Computed values

With r2SCAN+rVV10, we obtain for a (001) slab of Ag₂CdS₄Sn [Pm] a surface energy σ of 0.39 J m⁻².
Calculations on Ti2ZnN [Cmcm] with r2SCAN yield a mass density of 5.78 g/cm³, a signed distance to the hull of all other phases (positive above) of -8 meV/atom, a cohesive energy of 5.08 eV/atom and a DOS at the Fermi level of 0.52 per eV per atom.
With r2SCAN, we obtain for Co₁₄Fe₁₂Ga₄Rb [Cmcm] a mean atomic volume of 13.5 Å3/atom.
Calculations on the (110) surface of Lu6FeV5O24 [I-4m2] (on: anion) with r2SCAN+U yield a ΔE_H* (anion site) of -2.35 eV.
Calculations on D03 TaW₃ with r2SCAN yield a calculated bandgap of 0.00 eV.
Calculations on HfGe2 [C2/m] with r2SCAN yield a mean atomic volume of 18.5 Å3/atom. As measured, HfGe2 (Cmcm) has a volume of 18.03 Å³/atom (diffraction).
With the study of adsorption in BEEF-vdW (on RPBE's structures), we obtain for the (001) surface of HfTi4N5 [I4/m] (slab: large) a BEEF-vdW ensemble uncertainty in the H adsorption energy of 0.24 eV.
With r2SCAN, we obtain for GeMoSi [P4/nmm] a formation energy from the elements of -0.27 eV/atom.
Calculations on O₅PSb [P4/n] with DD-RSH-CAM with spin-orbit coupling yield a calculated bandgap of 6.15 eV.
With r2SCAN+U, we obtain for CaO₇TiV₂ [Pnma] a mean atomic volume of 13.1 Å3/atom.
Calculations on monoclinic dysprosium sesquioxide [C2/m] with r2SCAN yield a separation between the STH level and the top of the valence band of 1.83 eV and a self-trapping energy for holes of 0.50 eV.
Calculations on a (0001) slab of ordered K₁.₅Na₀.₅Ni₂Si₂O₇ [P312] with r2SCAN+U yield a surface energy σ of 1.16 J m⁻².
Calculations on ordered Rb₀.₅Na₀.₅Tl₃Sr₆O₈ [P3m1] with r2SCAN+rVV10 yield a formation energy from the elements of -2.33 eV/atom.
With r2SCAN+U+rVV10, we obtain for copper(II) metasilicate [P-62m] a mean atomic volume of 12.7 Å3/atom. When CuSiO3 (R-3) is measured, the volume is 15.50 Å³/atom (diffraction).
Calculations on Cs₃SbSe₄ [Pnma] with DD-r2SCANH with spin-orbit coupling yield a DD-r2SCANH minimum direct gap minus fundamental gap of 0.00 eV.
With r2SCAN, we obtain for B₁₆Hg₄Sc₃Zr₆ [P3m1] a net magnetization of 0.00 Bohr magnetons per atom.
Calculations on the neutral oxygen vacancy (Vac(O)) in La₂NbO₆V [P2₁/c] with r2SCAN yield a change in net magnetic moment per vacancy of 0.00 μB.
With HSE06, we obtain for La3InTe5 [Cmcm] a calculated smallest direct band-gap energy Eg,dir of 0.82 eV and a calculated Eg (with SOC) of 0.47 eV.
With the study of a defect (r2SCAN, against HSE06's band edges, with one trapped carrier's self-interaction removed), we obtain for a potassium substitutional on barium (K(Ba)) in Ba₃PtS₄Se₂Zr [Cc] a ΔHf of the defect at EF = E_VBM + Eg/2 in its most favorable growth limit of 0.07 eV.
With r2SCAN, we obtain for the (010) surface of Na3Sr2TaO6 [Fddd] a surface energy σ of 0.68 J m⁻².
With r2SCAN, we obtain for a (11-20) slab of Mo₂TaW₂ [R-3m] an electron work function of 4.65 eV.
With r2SCAN, we obtain for As₂Ca₃GaLiS₂ [P2/m] a mean atomic volume of 22.0 Å3/atom.
Calculations on B₃LiN₆Na₂Y₂ [Pn-3m] with r2SCAN yield a formation energy from the elements of -1.17 eV/atom.
With r2SCAN+U, we obtain for O₃₃V₁₃ [Cm] a formation energy from the elements of -2.21 eV/atom.